cation-ordered wurtzite Zn3WN4, P atom occupying a N lattice site (site 3 of 3), 12.5% P doping by N12-SX -> calculated largest spacing between adjacent energy levels near the Fermi level 2.811 eV, calculated energy separation between the highest filled and lowest empty states 2.811 eV [measured: undoped Zn3WN4 (Pmn21): band gap 4.0 eV (powder, diffuse reflectance)]
Na2TeO3 (P21/c), N substituting for O (site 3 of 3), 1 in 24 by HSE06 -> calculated largest spacing between adjacent energy levels near the Fermi level 2.284 eV, calculated energy separation between the highest filled and lowest empty states 2.085 eV, total magnetic moment per cell 1 μB, maximum local spin moment 0.671 μB
TiNbGaC (P63mc) by SevenNet-0 (machine-learned potential) -> B0 144 GPa
TiSi2-type RuAl2, Na atom occupying an Al lattice site, 1/32 substitution by BEEF-vdW (remark: doubtful: it includes the strain energy of another functional's geometry) -> substitution energy E_sub 3.77 eV
Fr3TeSe (P3), neutral vacancy on the Fr sublattice (site 2 of 2), simulation box of 30 atoms by PBEsol -> calculated largest spacing between adjacent energy levels near the Fermi level 0.947 eV, calculated energy separation between the highest filled and lowest empty states 0.000 eV
Ag2Zn2Sn (P4/mbm) by PBEsol -> formation energy 0.03 eV atom⁻¹
ordered GaP0.75As0.25 (P2221), neutral P-on-As antisite defect, pure-element reservoirs, 32-atom supercell by HSE06 (remark: doubtful: it includes the strain energy of another functional's geometry) -> formation energy E_f -0.10 eV
La5AlSe8 (I-4), neutral La vacancy (site 2 of 2), 28-atom cell, from the pure elements by SOGGA11 (remark: doubtful: it includes the strain energy of another functional's geometry) -> formation energy E_f 4.08 eV
UWB4 (Cmmm), neutral vacancy on the W sublattice, simulation box of 24 atoms by vdW-DF-cx+SOC (remark: doubtful) -> total magnetic moment per cell 1.216 μB
Ba2WO5 (Pnma) by LDA -> calculated largest spacing between adjacent energy levels near the Fermi level 2.873 eV, calculated energy separation between the highest filled and lowest empty states 2.873 eV [measured: band gap 3.9 eV (powder, UV-vis diffuse reflectance)]
MgZrAg (P4/nmm), (110) surface plane, d_slab = 11.6 Å by r2SCAN+SOC -> electron work function 3.97 eV
BaNiO2 (Cmcm), (100) surface plane, d_slab = 14.1 Å by HSE06 -> EA 2.69 eV
NaFeSe2O8 (C2/m) by PBE0 -> total magnetic moment per cell 15 μB, maximum local spin moment 4.191 μB
Ta3W, slab cut parallel to the (110) plane, ~9 Å thick, outermost W replaced by Mo by r2SCAN -> density of states N(E) averaged over approximately EF ± 0.2 eV 0.959 states/eV per atom
TiF2 (Fm-3m) by r2SCAN -> maximum local spin moment 1.769 μB
TiTaPt2Al4 (Pmm2), neutral vacancy on the Al sublattice (site 3 of 4), pure-element reservoirs, 32-atom supercell by PET-OMat-S (machine-learned potential) -> formation energy E_f 2.19 eV